With HSE06+D3, we obtain for perfluoronaphthalene (C$_{10}$F$_8$) (under an applied pressure of 0.5 GPa) a theoretical lowest direct bandgap of 4.049 eV.
With HISS, we obtain for C$_{14}$H$_{10}$N$_4$O$_4$ in P$\bar{1}$ a theoretical lowest direct bandgap of 5.043 eV.
Calculations on ZrO2 in P42/nmc with DFT-r2SCAN yield a theoretical lowest direct bandgap of 4.716 eV. Measurements on ZrO2 (tetragonal, P42/nmc) find a smallest direct gap of 5.87 eV (film, nanostructure, 5 nm layers in Al2O3 nanolaminate, Al2O3 absorption subtracted, optical transmission and reflection).
With DD-r2SCANH, we obtain for Sc$_2$GeO$_5$ in C2/c (uniaxial [010] strain of +2%, laterally clamped) a theoretical lowest direct bandgap of 7.381 eV.
Calculations on Ni$_2$Pt$_3$Ti$_5$Ge$_5$ in C2 (under an applied pressure of 15 GPa) with HSE12 yield a theoretical lowest direct bandgap of 1.454 eV.
Calculations on MgSnSe$_2$ in Pmc2$_1$ (lattice fixed to that of PbMgSe$_2$) with DD-r2SCANH yield a theoretical lowest direct bandgap of 2.624 eV.
Calculations on TiZr$_2$S$_2$Se$_4$ in P3m1 (+2% (0001) biaxial strain) with HSE06+D3(BJ) yield a theoretical lowest direct bandgap of 0.954 eV.
With rVV10, we obtain for C$_6$H$_{14}$N$_2$Te$_{10}$ in P$\bar{1}$ a theoretical lowest direct bandgap of 0.907 eV.
With r2SCAN0, we obtain for Mg$_7$CdS$_5$Se$_3$ in P3m1 a theoretical lowest direct bandgap of 4.330 eV.
With DFT-HSE06, we obtain for Si$_2$H$_4$O$_2$SSe in Pc (lattice fixed to that of Ge$_2$H$_4$O$_2$SSe) a theoretical lowest direct bandgap of 4.474 eV.
Calculations on Al$_2$SSe$_2$ in Cc (+1% uniaxial strain parallel to [001]) with DD-RSH-CAM yield a theoretical lowest direct bandgap of 4.163 eV.
With DD-r2SCANH, we obtain for InAl$_2$Cu$_4$BS$_8$ in C2 a theoretical lowest direct bandgap of 2.752 eV.
With HLE17, we obtain for Al$_2$GaScN$_4$ in Cmmm (under an applied pressure of 6 GPa) a theoretical lowest direct bandgap of 2.613 eV.
With AM05, we obtain for hexagonal yttrium oxide in P$\bar{3}$m1 (uniaxial [1$\bar{1}$00] strain of -3.6%, laterally clamped) a theoretical lowest direct bandgap of 4.648 eV. In the lab, unstrained Y2O3 (cubic bixbyite, Ia-3) shows an optical gap of 5.71 eV (powder, diffuse reflectance).
With DFT-HSE06, we obtain for In$_2$CuPSe$_2$ in I$\bar{4}$m2 a theoretical lowest direct bandgap of 0.795 eV.
With revPBE0, we obtain for PS3F in Pc (+2.4% biaxial strain in the (100) plane) a theoretical lowest direct bandgap of 4.221 eV.
With DFT-HSE06, we obtain for Cu$_2$Sc$_2$Ba$_3$O$_5$S$_2$ in I4/mmm (-0.5% (110) biaxial strain) a theoretical lowest direct bandgap of 2.980 eV. Experimentally, unstrained Cu2Sc2Ba3O5S2 (I4/mmm) has a band gap of 3.24 eV (powder, diffuse reflectance).
Calculations on MgSbTe2I in C2/m with evGW@r2SCAN yield a theoretical lowest direct bandgap of 2.201 eV.
With CAM-B3LYP, we obtain for BiF4 in P1 a theoretical lowest direct bandgap of 5.572 eV.
With TPSS, we obtain for lanthanum yttrium oxide in R$\bar{3}$ (+1.5% (11$\bar{2}$0) biaxial strain) a theoretical lowest direct bandgap of 4.532 eV.
Calculations on In3GaTeS3 in Pm (+1% biaxial strain in the (001) plane) with DFT-HSE06 yield a theoretical lowest direct bandgap of 2.090 eV.
With PBEsol+D3(BJ), we obtain for C$_{10}$H$_4$F$_2$O$_2$S in Pnma a theoretical lowest direct bandgap of 3.499 eV.
With DD-RSH-CAM, we obtain for C$_8$H$_{12}$S$_4$ in P$\bar{1}$ (under an applied pressure of 1 GPa) a theoretical lowest direct bandgap of 4.103 eV.
Calculations on TiCaSiGeO$_7$ in P1 with DD-PBE0 yield a theoretical lowest direct bandgap of 5.705 eV.